Q: What does PBE give for thallium aluminum hydride (TlAlH4) [I4/mcm] (remark: doubtful)?
A: The lowest q = 0 optical phonon frequency ν_opt (minus sign if imaginary) is -815.5 cm-1.

Task: estimate the PBE result for LaZnSbSe [P4/nmm] (remark: doubtful).
Answer: density of states within about 0.2 eV of the Fermi energy 0.185 states/eV per atom

Task: estimate the PBE+D3(BJ) result for InB7P8 [Imm2].
Answer: volume per atom 17 Å³ per atom

Q: What does PBEsol give for lanthanum copper silicide (LaCu2Si2) [I4/mmm] (+3% uniaxial strain along [110])?
A: The volume per atom is 17 Å³ per atom.

Task: estimate the WC result for magnesium cadmium zinc telluride (MgCdZn2Te4) [Cm] (-1.5% biaxial strain in the (001) plane).
Answer: calculated bandgap energy 1.1 eV

Task: estimate the LDA result for In4GaBi5 [I-4m2] (remark: doubtful).
Answer: density of states within about 0.2 eV of the Fermi energy 0.092 states/eV per atom

Q: What does PET-OMAD-S (machine-learned potential) give for rock-salt CsCl [Fm-3m]?
A: The volume per atom is 41 Å³ per atom.
As measured, CsCl (Fm-3m) has a volume of 43.24 Å³/atom (diffraction).

Task: estimate the r2SCAN result for rhombohedral BiAlO3 [R3c] (-2.25% biaxial strain in the (0001) plane).
Answer: a 5.248 Å, c-axis lattice parameter 13.44 Å, ρ 8.822 g cm⁻³, mean NN distance 1.946 Å and strain along the (0001) plane normal 0.878 %
As measured, unstrained BiAlO3 (perovskite, R3c) has a density of 8.201 g/cm³ (from unit-cell volume). As measured, unstrained BiAlO3 (trigonal, R3c) has a = 5.375, c = 13.393 Å.

Task: estimate the LDA result for a 2D form of gallium selenide (GaSe) (remark: doubtful).
Answer: mh* (harmonic average over directions) 3.175 m₀

Q: What does MACE-MPA-0 (machine-learned potential) give for lithium nickel iron oxide (Li2NiFeO4) [I-4m2]?
A: The shear modulus (VRH average) is 74.33 GPa, the E_Hill is 183.6 GPa, the C11 is 204.5 GPa, the C12 is 82.71 GPa, the C13 is 83.50 GPa and the C33 is 144.2 GPa.

Task: estimate the PET-OMat-S (machine-learned potential) result for iridium nickel silicide (IrNi7Si8) [Cm] (+1% biaxial strain in the (001) plane).
Answer: energy difference ΔE with respect to the unstrained lattice 2.113 meV/atom and mean biaxial stress (tension positive) 2.627 GPa

Task: estimate the PBE result for beryllium tantalum vanadium boride (Be2TaVB2) [P-6m2].
Answer: density of states within about 0.2 eV of the Fermi energy 0.128 states/eV per atom

Q: What does PBE give for ordered Si1.5Ge1.5N4 [Pm] (-2.25% biaxial strain in the (001) plane) (remark: doubtful)?
A: The mh* (harmonic average over directions) is 1.433 m₀.

Task: estimate the HSE06@PBE result for ordered Ge2.5Si0.5N4 [I-4] (+1.5% biaxial strain in the (001) plane).
Answer: calculated bandgap energy 3.2 eV

Task: estimate the PBE+U result for lithium copper iron fluoride (LiCuFeF6) [P4_2nm].
Answer: volume per atom 11 Å³ per atom

Task: estimate the PBE result for PbAs2S4 [Pnma].
Answer: longest As–X distance (X = first-shell neighbor) 2.761 Å